Calculations on AlScO3 (Pm-3m) with HSE06 yield a computed minimum vertical band gap of 3.765 eV.

Calculations on GaAl2PAs2 (I-4m2) with GFN1-xTB (tight binding) (remark: without LO-TO splitting) yield a highest Γ-point phonon frequency of 390 cm-1.

With PBEsol, we obtain for an isolated sheet of NbWSe4 a mean nearest-neighbour (NN) spacing of 2.536 Å, a thickness t measured between outermost atomic centres of 3.402 Å, a unit-cell edge length a of 3.352 Å, a b-axis length of 5.803 Å and a mean Se-site bond distance (CN = 3) of 2.555 Å.

With GW (G₀W₀@PBE), we obtain for LaYO3 (P3m1) (-1.5% biaxial strain in the (10-10) plane) a computed energy gap of 5.61 eV.

With r²SCAN, we obtain for TaNb2AsP2 (Cm) a V/N of 16.4 Å³ per atom.

Calculations on ZrNb2N3 (P-62m) (on the lattice of TaNb2N3) with optB88-vdW yield an electronic density of states near the Fermi level (within about 0.4 eV) of 0.323 states/eV per atom.

Calculations on Mg2NF (P-3m1) with r²SCAN yield a V/N of 11.6 Å³ per atom. In the lab, Mg2NF (I41/amd) shows a volume of 11.00 Å³/atom (diffraction).

Calculations on PdNi3Ge2Si2 (Pm) (+3% uniaxial strain along [001]) with PBEsol yield a unit-cell edge length a of 5.304 Å, a b-axis length of 3.364 Å, a cell length c of 5.963 Å, a density ρ of 7.554 g cm⁻³, a mean nearest-neighbour (NN) spacing of 2.329 Å and a minimum first-shell distance around Si of 2.299 Å.

Calculations on T2-V5B2Si (-1.6% biaxial strain in the (100) plane) with r²SCAN yield a cell length c of 10.54 Å, a density ρ of 5.840 g cm⁻³, a mean nearest-neighbour (NN) spacing of 2.154 Å, a minimum first-shell distance around Si of 2.426 Å, a distance from silicon to the furthest atom in its first coordination sphere of 2.634 Å and a strain perpendicular to the (100) plane of 0.742 %. In experiments on unstrained V5B2Si (T2, I4/mcm), a = 5.81, c = 10.79 Å (X-ray powder diffraction).

Calculations on Be3CoO4 (I-42m) with HSE06 yield a highest spin moment of any atom of 2.431 μB.

With SCAN, we obtain for CdMg4O5 (I-4m2) (-1.6% biaxial strain in the (001) plane) a computed energy gap of 2.29 eV.

Calculations on Li4Au3Cu3Ge2 (Cm) (+2.4% biaxial strain in the (010) plane) with PBE yield an electronic density of states near the Fermi level (within about 0.4 eV) of 0.315 states/eV per atom and an average of the two in-plane principal stresses (tension taken as positive) of 2.678 GPa.

With LDA, we obtain for tetragonal SnP an electronic density of states near the Fermi level (within about 0.2 eV) of 0.243 states/eV per atom, a mean carrier speed at the Fermi energy of 13.79 10⁵ m/s and a relative energy vs. the P-3m1 polymorph of -60.31 meV/atom.

Calculations on HfZrSe4 (I-4m2) (+1.5% uniaxial strain along [001]) with PBE (remark: without LO-TO splitting) yield a highest Γ-point phonon frequency of 196 cm-1.

With r²SCAN, we obtain for C15 Mg2La (Fd-3m) a V/N of 28.2 Å³ per atom. Experimentally, it has a volume of 28.27 Å³/atom (diffraction).

Calculations on CdHgC2S6 (R-3) with PET-OMat-S (machine-learned potential) yield a V/N of 21.4 Å³ per atom.

With LDA, we obtain for Mn3Ge (P6_3/mmc) (remark: doubtful) an electronic density of states near the Fermi level (within about 0.2 eV) of 1.317 states/eV per atom and a spin polarisation near the Fermi level of 48.75 %.

Calculations on Co2AgAl2 (I4/mmm) with PBE yield a density ρ of 6.840 g cm⁻³, a mean nearest-neighbour (NN) spacing of 2.534 Å, a unit-cell edge length a of 2.859 Å and a mean Ag-site bond distance (CN = 14) of 2.952 Å.

With vdW-DF2, we obtain for NaAgLi2H8N4 (C2) (+2.4% uniaxial strain along [001]) a hole conductivity effective mass (directional harmonic mean) of 1.732 m0.

With PBEsol, we obtain for Ba2PbSnO6 (Fm-3m) a density ρ of 7.786 g cm⁻³, a mean nearest-neighbour (NN) spacing of 2.248 Å, a unit-cell edge length a of 8.407 Å and a mean Sn-site bond distance (CN = 6) of 2.055 Å.

With revPBE, we obtain for B2 RhAl an electronic density of states near the Fermi level (within about 0.2 eV) of 0.296 states/eV per atom and a mean carrier speed at the Fermi energy of 5.437 10⁵ m/s.

Calculations on Mg2SnZnO4 (I4mm) (at 2 GPa) with PBEsol yield a V/N of 11.4 Å³ per atom.

With PBEsol, we obtain for rorisite (CaFCl) (P4/nmm) a lowest zone-center optical phonon frequency (negative if imaginary) of 140.4 cm-1.

Calculations on La3AlO6 (P3m1) with PBE yield a computed minimum vertical band gap of 2.866 eV.

Calculations on wurtzite AlAs (P6_3mc) with PBEsol yield a C33 of 146.8 GPa and a C44 of 30.99 GPa.

Calculations on GeSi2O6 (C222) with PBEsol (remark: doubtful: it includes the strain energy of another functional's geometry) yield a formation energy of -2.46 eV per atom.

With HSE06, we obtain for ZrPCl (P3m1) (+2.4% biaxial strain in the (0001) plane, other dimensions held) a computed minimum vertical band gap of 2.663 eV.

Calculations on HfZrTa3NbC6 (Cm) with r2SCAN+rVV10 yield a computed energy gap of 0.00 eV.

Calculations on Al8Se5S3 (Cm) with PET-OMat-S+D3(BJ) (machine-learned potential) yield a bulk elastic modulus of 29 GPa.

Calculations on Co5Ge2Si3 (P4/mmm) (+0.75% biaxial strain in the (001) plane) with PBEsol yield a total magnetic moment per atom of 0.26 μ_B/atom.

With PBEsol, we obtain for TaW2N3 (P-3m1) a density ρ of 16.08 g cm⁻³, a mean nearest-neighbour (NN) spacing of 2.179 Å, a unit-cell edge length a of 2.834 Å, a cell length c of 8.773 Å and a mean W-site bond distance (CN = 6) of 2.183 Å.

Calculations on GaPb (R-3m) with PET-OMAD-S (machine-learned potential) yield a formation energy of 0.12 eV per atom.